MACE-MPA-0 (machine-learned potential) gives tetragonal Fe₂GeMn₄Si (P4̄m2) (remark: without LO-TO splitting) a top zone-centre optical mode of 328 cm⁻¹.
CHGNet 0.3.0 (machine-learned potential) gives cubic Cd₂MnO₆Re (Fm3̄m) (remark: without LO-TO splitting) a top zone-centre optical mode of 811 cm⁻¹.
PBEsol predicts that Ba2AgCd4Al3 (P-4m2) (remark: without LO-TO splitting) has a top zone-centre optical mode of 250 cm⁻¹.
PET-MAD-S 1.6 (machine-learned potential) predicts that monoclinic AgAuMo₁₆ (C2/m) (remark: without LO-TO splitting) has a top zone-centre optical mode of 267 cm⁻¹.
PBEsol gives Ni2Au2Sn3 (Amm2) (remark: without LO-TO splitting) a top zone-centre optical mode of 210 cm⁻¹.
MACE-MPA-0 (machine-learned potential) predicts that tetragonal Ga₃NbTa₄ (I4/mmm) (remark: without LO-TO splitting) has a top zone-centre optical mode of 170 cm⁻¹.
PET-OMat-S (machine-learned potential) gives tetragonal Cr₅Ga₂Ti (P4̄m2) (remark: without LO-TO splitting) a top zone-centre optical mode of 325 cm⁻¹.
SevenNet-0 (machine-learned potential) gives B1 scandium nitride (remark: without LO-TO splitting) a top zone-centre optical mode of 217 cm⁻¹. Experiment gives ScN (Fm-3m) a highest zone-centre phonon of 340.7 cm⁻¹ (film, spectroscopic ellipsometry).
PET-OMat-S (machine-learned potential) predicts that orthorhombic CrHf₂MoN₂ (Amm2) (remark: without LO-TO splitting) has a top zone-centre optical mode of 590 cm⁻¹.
MACE-MPA-0 (machine-learned potential) gives orthorhombic Al₂Rh₃Ru₃ (Pmmm) (remark: without LO-TO splitting) a top zone-centre optical mode of 225 cm⁻¹.
PET-MAD-S 1.6+D3(BJ) (machine-learned potential) predicts that hexagonal Al₂SeTe (P6₃mc) (remark: without LO-TO splitting) has a top zone-centre optical mode of 440 cm⁻¹.
r2SCAN+D3(BJ) predicts that urea (CH₄N₂O) (P4̄2₁m) (P = 6 GPa) (remark: without LO-TO splitting) has a top zone-centre optical mode of 3602 cm⁻¹. Measurements on CH4N2O (P-421m) find a highest zone-centre phonon of 3453 cm⁻¹ (film, FTIR transmission).
SevenNet-0 (machine-learned potential) gives Ta15Co (Cmmm) (remark: without LO-TO splitting) a top zone-centre optical mode of 163 cm⁻¹.
PET-OMat-S (machine-learned potential) gives tetragonal Cl₅MnNa₃ (I4/mcm) (remark: without LO-TO splitting) a top zone-centre optical mode of 315 cm⁻¹.
HSE06 predicts that monoclinic CoNb₂Sb (P2₁/m) (remark: doubtful; without LO-TO splitting) has a top zone-centre optical mode of 273 cm⁻¹.
SevenNet-0 (machine-learned potential) predicts that rhombohedral C₃Hf₄O (R3̄m) (remark: without LO-TO splitting) has a top zone-centre optical mode of 606 cm⁻¹.
MACE-MPA-0 (machine-learned potential) gives U2Fe3Sn (P63/mmc) (remark: without LO-TO splitting) a top zone-centre optical mode of 229 cm⁻¹.
r2SCAN predicts that CaSi2 (P4332) (on the lattice of SrSi2) (remark: without LO-TO splitting) has a top zone-centre optical mode of 398 cm⁻¹. Measurements on unstrained CaSi2 (layered Zintl phase, R-3m) find a highest zone-centre phonon of 415 cm⁻¹ (powder, Raman spectroscopy).
PBEsol+D3(BJ) gives orthorhombic BrGeH₃ (Cmc2₁) (remark: without LO-TO splitting) a top zone-centre optical mode of 2118 cm⁻¹.
rigid-ion Morse (force field) gives Ba6TiO8 (Fm-3m) (remark: without LO-TO splitting) a top zone-centre optical mode of 573 cm⁻¹.
r2SCAN+D3(BJ) predicts that C10H10Cl2CdN6O2 (P-1) (remark: without LO-TO splitting) has a top zone-centre optical mode of 3580 cm⁻¹.
PET-OMat-S (machine-learned potential) gives orthorhombic NiPd₂PtSi₄ (Amm2) (remark: without LO-TO splitting) a top zone-centre optical mode of 382 cm⁻¹.
PET-OMat-S (machine-learned potential) gives PdTe (Fm-3m) (+1.5% biaxial strain in the (001) plane) (remark: without LO-TO splitting) a top zone-centre optical mode of 136 cm⁻¹.
SOGGA gives hexagonal AsPdSr (P6̄m2) (remark: without LO-TO splitting) a top zone-centre optical mode of 228 cm⁻¹.
CHGNet 0.3.0 (machine-learned potential) predicts that monoclinic K₂NiO₄Pb (P2/m) (remark: without LO-TO splitting) has a top zone-centre optical mode of 466 cm⁻¹.
PET-OMat-S (machine-learned potential) predicts that tetragonal La₂MnNi₃Sn₄ (P4̄m2) (remark: not the ground state; without LO-TO splitting) has a top zone-centre optical mode of 220 cm⁻¹.
rev-vdW-DF2 predicts that tetragonal AlPt₂Ti (P4/mmm) (remark: without LO-TO splitting) has a top zone-centre optical mode of 332 cm⁻¹.
PBEsol gives orthorhombic AlCo₆Sn₅ (Cmmm) (remark: without LO-TO splitting) a top zone-centre optical mode of 267 cm⁻¹.
MACE-MPA-0+D3(BJ) (machine-learned potential) predicts that monoclinic HfPtSSe₃ (Pm) (remark: without LO-TO splitting) has a top zone-centre optical mode of 338 cm⁻¹.
EAM (force field) predicts that orthorhombic CoPt₅ (Amm2) (remark: without LO-TO splitting) has a top zone-centre optical mode of 213 cm⁻¹.
r2SCAN predicts that tetragonal HfInPd₂ (P4/mmm) (remark: without LO-TO splitting) has a top zone-centre optical mode of 163 cm⁻¹.
rVV10 gives triclinic C₁₄H₁₂F₁₂I₂N₂ (P1̄) (P = 4 GPa) (remark: without LO-TO splitting) a top zone-centre optical mode of 3104 cm⁻¹.